Calculated properties

[r2SCANh+SOC] HP-Bi2O3: volume = 16.1 Å³ per atom [expt.: Bi2O3 (P-421c): volume = 16.91 Å³/atom (diffraction)]
[MACE-MPA-0 (machine-learned potential)] Li2LaGaO4 in I-42m: energy of formation = -2.55 eV per atom
[DFT (PBEsol)] D03 Fe3Ga, at 6 gigapascals (remark: without LO-TO splitting): top optical phonon = 299 cm⁻¹
[HSEsol+SOC] InSnSb in P3m1, +1.5% uniaxial strain along [0001], other dimensions held: computed band gap = 0.00 eV
[DFT (PBEsol)] Mg2SeTe in R3m: volume = 29.6 Å³ per atom
[DFT (PBEsol)] Ba2AlNbO6 in Fm-3m, under uniaxial strain of +3% in the [111] direction (remark: without LO-TO splitting): top optical phonon = 740 cm⁻¹
[r2SCAN+D4] ferruccite (NaBF4): volume = 11.5 Å³ per atom [expt.: volume = 12.11 Å³/atom (diffraction)]
[DFT (PBEsol)] ScPdCuNi3 in R3m: longitudinal speed of sound in a polycrystal = 5.795 km/s, transverse speed of sound in a polycrystal = 3.087 km/s, elastic Debye temperature = 441.3 K
[DFT-LDA] CaNbNO2 in P4mm: mean electronic relative permittivity = 5.266, long-wavelength refractive index (mean over directions) = 2.295, birefringence (extraordinary less ordinary index) = 0.066
[DFT (PBEsol)] GaSnSb in P-3m1, under uniaxial strain of +3% in the [1-100] direction (remark: without LO-TO splitting): top optical phonon = 236 cm⁻¹
[OFR2] ZnCdO2 in P-6m2: density of states within about 0.4 eV of the Fermi level = 0.145 states/eV per atom
[r2SCAN meta-GGA] TaZr3Ga2 in Fmm2 (remark: doubtful: the average over energy may be far from the value at the Fermi level itself, and can even change the other way): density of states within about 0.2 eV of the Fermi level = 0.686 states/eV per atom
[vdW-DF3-opt1] CdPbSeTe in P3m1, at 3 GPa (remark: doubtful: the gap is so narrow that the bands may be crossed or inverted): computed smallest direct gap = 0.257 eV
[PET-OMat-S (machine-learned potential)] Mo2NiRh in Cmmm: volume = 14.0 Å³ per atom
[DFT (PBEsol)] TiPS in P4/nmm: resistivity times mean free path, ρλ (along c) = 32.74 10⁻¹⁶ Ω m²
[DFT-LDA] In4AlSb5 in Imm2: volume = 32.6 Å³ per atom
[DFT (PBEsol)] CoIr3Ni in Cm: net moment = 0.27 μB per atom
[r2SCAN meta-GGA] TiMnPb in P6_3/mmc (remark: doubtful): lowest optical phonon at the zone centre (negative if imaginary) = 42.26 cm⁻¹
[DFT (PBEsol)] BaAg5 in F-43m: bulk modulus = 71 GPa
[r2SCAN meta-GGA] Sn2F3Br in Cmcm, at the lattice parameters of Sn2F3I: lowest optical phonon at the zone centre (negative if imaginary) = -62.89 cm⁻¹, mean electronic relative permittivity = 3.723, long-wavelength refractive index (mean over directions) = 1.929
[DFT (PBEsol)] K3RbGe2As4 in Cm, under uniaxial strain of -2% in the [100] direction: lowest optical phonon at the zone centre (negative if imaginary) = 55.56 cm⁻¹
[rMS-RPBEl] VMo2P3 in R32: density of states within about 0.4 eV of the Fermi level = 0.500 states/eV per atom, energy of mixing from MoP and VP in the P-6m2 structure = -8.490 meV/atom
[DFT (PBEsol)] BaPb3Se4 in Cmmm (remark: doubtful): mean electron mass = 0.14 electron masses
[r2SCAN meta-GGA] Ca2CuPt3 in R-3m: bulk modulus = 129 GPa
[r2SCAN meta-GGA] PbAg2Se2 in P-3m1: elastic constant C33 = 83.81 GPa, elastic constant C44 = 20.62 GPa, Poisson's ratio (Hill average) = 0.356, longitudinal speed of sound in a polycrystal = 3.231 km/s, transverse speed of sound in a polycrystal = 1.528 km/s, elastic Debye temperature = 175.9 K
[rigid-ion Morse (force field)] Ca2ZnO3 in C2/m: bulk modulus = 129 GPa
[r2SCAN meta-GGA] Li2CdI4 in P-42m, +2.4% (001) biaxial strain, out-of-plane dimension fixed (remark: without LO-TO splitting): top optical phonon = 279 cm⁻¹
[HSE06 hybrid DFT] BeCdSSe in R3m: mean electron mass = 0.20 electron masses
[r2SCAN meta-GGA] InTe in Fm-3m: volume = 30.2 Å³ per atom [expt.: volume = 29.22 Å³/atom (diffraction)]
[DFT-LDA] 3R-MoSe2, under uniaxial strain of -3% in the [11-20] direction: lowest optical phonon at the zone centre (negative if imaginary) = 171.6 cm⁻¹
[rVV10] CrSBr in Pmmn (remark: without LO-TO splitting): top optical phonon = 341 cm⁻¹ [expt.: highest zone-centre phonon = 367.5 cm⁻¹ (orthorhombic layered, single crystal, Raman scattering)]
[HLE17] KTlS in P3m1, at the lattice parameters of RbTlS: computed band gap = 2.27 eV